| compound | space group | case | functional | remark | result | experiment |
|---|---|---|---|---|---|---|
| AgCd8Zn7Sn16Sb32 | P-4, #81 | - | r2SCAN+rVV10 | - | theoretical density 5.75 g/cm³; energy above the lowest-energy combination of other phases 14 meV per atom; energy of cohesion 2.71 eV per atom; electronic DOS g(EF) 0.14 per eV per atom | - |
| TiV5C4 (titanium vanadium carbide) | C2/m, #12 | - | PBEsol | - | bulk modulus B0 239 GPa | - |
| TaW7 intermetallic | R-3m, #166 | - | r²SCAN | - | net spin moment 0.00 μ_B/atom | - |
| RbPtSn2 | Cmcm | - | r2SCAN+rVV10 | - | net spin moment 0.00 μ_B/atom | - |
| YNi6Ge4 | P-6m2 | (10-10) surface, no spin | r²SCAN | - | E_surf 1.63 J/m² | - |
| InAlBi2 | I-42d | (101) surface | r²SCAN | - | E_surf 0.47 J/m² | - |
| AgMg2InSe4 (silver magnesium indium selenide) | Cm, #8 | - | r2SCAN+rVV10 | - | bulk modulus B0 47 GPa | - |
| copper metavanadate (CuV2O6) | P-1, #2 | - | r2SCAN+U | the magnetic order is undecided | lowest energy among non-FM spin configurations, referenced to FM -0.4 meV per magnetic atom | - |
| CsNi(SCN)3 | P2_1/c, #14 | - | r2SCAN+rVV10 | - | mean atomic volume 20.3 Å^3/atom | volume 20.97 Å³/atom (293 K, diffraction) |
| Ce4Ni3Ga | Pmm2 | - | r²SCAN | - | bulk modulus B0 45 GPa | - |
| Ba4Ga4SnSe12 | P-421c | - | r2SCAN+rVV10 | - | shear elastic modulus 17 GPa; elastic modulus 45 GPa | - |
| ZrGe2O6 | C2/c, #15 | - | r²SCAN | - | calculated minimum direct band gap 4.76 eV | - |
| CuPt2Se4 (copper platinum selenide) | Fd-3m, #227 | - | r2SCAN+rVV10 | - | shear elastic modulus 28 GPa; elastic modulus 77 GPa | - |
| CaGeSe2 | P2_1/c, #14 | - | r2SCAN+rVV10 | - | formation energy -1.26 eV per atom | - |
| Ca3Al8RhO16 (calcium aluminum rhodium oxide) | Cm, #8 | - | PBE0 | - | formation energy -2.94 eV per atom | - |
| Y3Si5 (yttrium silicide) | Fdd2, #43 | (001) surface plane | RPBE | - | DFT (RPBE) adsorption energy for N* -0.96 eV | - |